{"compound": "C40 tantalum disilicide", "system": "dilute-limit Ga incorporation", "method": "r2SCAN", "enthalpy of dissolution per Ga atom [eV]": 0.08, "solution energy of Ga at the solubility limit [eV]": 0.08, "lattice volume change per dissolved gallium atom [Å^3]": 2.7, "heat of solution at saturation minus that from the element [eV]": 0.00}
{"compound": "Sc5As2S", "space_group": "Pnma", "method": "r2SCAN", "mass density [g/cm³]": 4.46, "E_hull (compound itself excluded from the hull) [meV atom⁻¹]": 8, "cohesive energy (E_coh) [eV atom⁻¹]": 4.96, "N(EF) [per eV per atom]": 0.62}
{"compound": "La2Rh4SnSb3", "space_group": "P-4m2", "method": "r2SCAN", "mass density [g/cm³]": 8.97, "E_hull (compound itself excluded from the hull) [meV atom⁻¹]": -4, "cohesive energy (E_coh) [eV atom⁻¹]": 4.98, "N(EF) [per eV per atom]": 0.52}
{"compound": "eta′-Cu6Sn5", "measured": "shear modulus 32.68 GPa (293 K, from Young's modulus and Poisson's ratio measured in compression), Young's modulus 112.3 GPa (η, monoclinic)", "method": "LDA", "shear modulus [GPa]": 46, "tensile modulus [GPa]": 121}
{"compound": "Ag2ZnSiTe4", "space_group": "I-4", "method": "r2SCAN+rVV10", "formation energy of the most stable exchange antisite pair [eV]": 0.37}
{"compound": "Ag2HgGeTe2S2", "space_group": "C2", "method": "G0W0 with the Wannier-Mott model (from r2SCAN)", "remark": "with the binding by the Wannier-Mott model", "calculated optical band gap (G0W0-BSE) [eV]": 0.83, "G0W0-BSE energy of the first direct exciton [eV]": 0.83}
{"compound": "Mg2CdZnS4 (110) surface", "space_group": "Pmn21", "method": "r2SCAN+rVV10", "surface energy σ [J m⁻²]": 0.66}
{"compound": "CdHf23N12", "space_group": "Pmm2", "system": "non-spin-polarized", "method": "r2SCAN", "volume per atom [Å3/atom]": 15.4}
{"compound": "Tb3Cu2Ge4 (001) surface", "space_group": "C2/m", "method": "r2SCAN", "remark": "on (001), O next to Tb, H to Ge", "energy of dissociatively adsorbed H2O with adjacent fragments, using the r²SCAN functional [eV]": -1.59}
{"compound": "Ba2LuAuO4 (110) surface", "space_group": "P4/mmm", "method": "r2SCAN", "E_vac − E_VBM [eV]": 4.71}
{"compound": "Zn2Si2As3P", "space_group": "C2", "method": "HSE06+D3", "calculated minimum direct band gap [eV]": 1.72, "calculated E_gap with SO coupling [eV]": 1.67, "mass density [g/cm³]": 4.56, "E_hull (compound itself excluded from the hull) [meV atom⁻¹]": 3}
{"compound": "Ho3CoO6", "space_group": "Cmc21", "system": "(110) surface", "method": "band alignment (HSE06, as a correction to r2SCAN+rVV10)", "remark": "4f levels left out", "lowest barrier to carrier injection from silicon with the HSE06 hybrid functional [eV]": 0.56, "HSE06 valence band offset Ev(Si) − Ev(material) for the most stable surface [eV]": 0.56, "ΔEc relative to Si (HSE06, lowest-energy surface) [eV]": 1.58}
{"compound": "CdBe4Te5", "space_group": "I-4m2", "method": "r2SCAN", "volume per atom [Å3/atom]": 25.0}
{"compound": "LaAu3Al4", "space_group": "P4/mmm", "method": "r2SCAN", "volume per atom [Å3/atom]": 19.9}
{"compound": "Mg15ZrSi16O48", "space_group": "Cmm2", "method": "PBE0", "formation energy per atom [eV atom⁻¹]": -2.65}
{"compound": "CdMoTeO6", "space_group": "P-421m", "measured": "density 5.682 g/cm³ (tetragonal, X-ray density from lattice parameters)", "method": "r2SCAN+rVV10", "mass density [g/cm³]": 5.76, "E_hull (compound itself excluded from the hull) [meV atom⁻¹]": 9, "cohesive energy (E_coh) [eV atom⁻¹]": 4.67}
{"compound": "La2SiN3", "space_group": "Cmce", "method": "r2SCAN", "volume per atom [Å3/atom]": 15.0}
{"compound": "UNiGa5 (001) surface", "space_group": "P4/mmm", "method": "r2SCAN", "work function φ [eV]": 4.20}
{"compound": "titanyl sulfate (100) surface", "space_group": "Pnma", "method": "r2SCAN", "surface energy σ [J m⁻²]": 0.48}
{"compound": "Nb4Al3C6", "space_group": "P63/mmc", "method": "r2SCAN", "formation energy of the most stable exchange antisite pair [eV]": 2.35}
{"compound": "RhAlGe", "space_group": "P21/m", "system": "(100) surface", "method": "r2SCAN", "surface energy σ [J m⁻²]": 0.74}
{"compound": "Co3In7", "space_group": "Im-3m", "method": "r2SCAN", "total magnetic moment per atom [μB/atom]": 0.00}
{"compound": "CrSi2-type niobium digermanide (11-21) surface", "method": "r2SCAN", "E_ads(F) from r2SCAN [eV]": -1.794}
{"compound": "Pb8Zr7NbO24", "space_group": "Pm-3m", "method": "r2SCANh", "total magnetic moment per atom [μB/atom]": 0.00}
{"compound": "Cd11Zn4ZrTe16", "space_group": "I-42m", "method": "r2SCAN+rVV10", "formation energy per atom [eV atom⁻¹]": -0.48}
{"compound": "Co25Ni4", "space_group": "I-43m", "system": "dilute-limit Cr incorporation", "method": "r2SCAN", "enthalpy of dissolution per Cr atom [eV]": -0.12, "solution energy of Cr at the solubility limit [eV]": -0.12, "lattice volume change per dissolved chromium atom [Å^3]": 2.9}
{"compound": "magnesium tungstate (010) surface", "space_group": "Cmmm", "method": "r2SCAN", "E_vac − E_VBM [eV]": 7.17}
{"compound": "TiNbSbO6", "space_group": "P-1", "system": "(001) surface", "method": "r2SCAN", "surface energy σ [J m⁻²]": 0.47}
{"compound": "V8Ga", "space_group": "C2/m", "method": "r2SCAN", "volume per atom [Å3/atom]": 13.6}
{"compound": "CoCr8Hf7F48", "space_group": "P-1", "method": "r2SCAN+U", "remark": "the magnetic order is undecided", "total magnetic moment per atom [μB/atom]": 0.52}
{"compound": "In4Sb3Se", "space_group": "I-42m", "method": "r2SCAN+rVV10", "remark": "with most of the surface rearranged", "elongation of the equilibrium crystal shape": 1.1, "flatness of the Wulff construction": 1, "area fraction of the dominant facet family in the Wulff shape [%]": 38, "area-averaged γ of the equilibrium crystal shape (ECS) [J m⁻²]": 0.39, "formation energy at a particle size of 5 nm [eV atom⁻¹]": -0.106, "sphericity of the Wulff shape": 0.97}
{"compound": "HfZr3C2 (0001) surface", "space_group": "P-3m1", "method": "RPBE", "H adsorption energy (RPBE) [eV]": -1.27, "RPBE adsorption energy of OH [eV]": -2.541, "RPBE adsorption energy of H relative to that of OH [eV]": 1.27}